GW (G0W0@PBE) run on GaP (#166), -0.75% biaxial strain in the (0001) plane finished: theoretical smallest direct gap = 1.877 eV; vs experiment: unstrained GaP (F-43m): smallest direct gap = 2.78 eV (E0 end point of the alloy series)